DFT results

AgNiPS₄ (#5) | r²SCAN+rVV10 | maximum local moment m_max: 1.31 μB | saturation magnetization: 0.00 T | energy by which FM order is favored over the best competing order: -13 meV per magnetic atom
Mg₃VO₄ (#65) | DFT-r2SCAN | bulk modulus: 172 GPa
NaTaWN₄ (#62) | PET-MAD, harmonic, on a structure that the potential relaxed and DFT didn't | lowest Γ-point optical phonon frequency from a machine-learned potential (negative if imaginary): 59 cm-1 | MLIP highest zone-center phonon frequency without the non-analytical correction: 965 cm-1 | minimum phonon frequency over cell-doubling q-points with a machine-learned interatomic potential (negative values denote imaginary frequencies): 40 cm-1 | largest imaginary phonon frequency from a machine-learning potential (given as negative, 0 if none): 0 cm-1 | upper limit of the phonon spectrum predicted by an ML potential: 966 cm-1 | ⟨ω_ph⟩ (ML potential): 384 cm-1
Co₂MnO₅(OH) (#31) | r²SCAN+rVV10 | crystal density: 5.66 g cm⁻³ | energy relative to competing phases: 38 meV atom⁻¹ | E_coh: 4.74 eV per atom | electronic density of states at the Fermi level N(E_F): 0.49 per eV per atom
ZnIr₂S₅ (#11) | r²SCAN+rVV10 | calculated minimum direct energy gap: 1.56 eV
FeGa₂S₅ (#31) | r²SCAN+rVV10 | formation energy from the elements: -0.65 eV per atom
cesium germanium iodide (#160) | DFT-r2SCAN | magnetization M: 0.00 μB per atom
MnGe₂O₆ (#136) | DFT-r2SCAN | crystal density: 5.88 g cm⁻³ | energy relative to competing phases: 6 meV atom⁻¹ | E_coh: 4.99 eV per atom
MoCoPt2 (I4/mmm) | DFT-r2SCAN | crystal density: 15.86 g cm⁻³ | energy relative to competing phases: 104 meV atom⁻¹ | E_coh: 5.62 eV per atom | electronic density of states at the Fermi level N(E_F): 0.71 per eV per atom
VFe (#227) | OFR2 | volume: 11.8 Å^3/atom [experiment: VFe (Pm-3m): volume = 12.32 Å³/atom (diffraction)]
Cr₂Te₂S (#60), (011) face | r²SCAN+rVV10 | surface formation energy: 0.78 J/m^2
NaCaY₂Mn₂Zr₂O₁₂ (#1) | DFT-r2SCAN | calculated E_g: 0.00 eV
α-quartz SiO2 (P3121) | DFT-r2SCAN | magnetization M: 0.00 μB per atom
BiTi₂O₆ (#162) | r²SCAN+rVV10 | formation energy from the elements: -2.63 eV per atom
MnTiTe₂ (#164) | r²SCAN+rVV10 | crystal density: 6.27 g cm⁻³ | energy relative to competing phases: 34 meV atom⁻¹ | E_coh: 4.01 eV per atom | electronic density of states at the Fermi level N(E_F): 0.06 per eV per atom
Zr₃Cu₅ (#63) | DFT-r2SCAN | volume: 15.9 Å^3/atom